Benchmark for TmCd3 (Cmcm)

Volume. Calculations give 22.64 Å³/atom with r2SCAN meta-GGA. In the lab it is 22.60 Å³/atom (diffraction).